LaMgB5O10 (P21/c): calculated and measured properties

Volume
- measured: 9.40 Å³/atom (diffraction)
- calculated, r²SCAN: 9.35 Å³/atom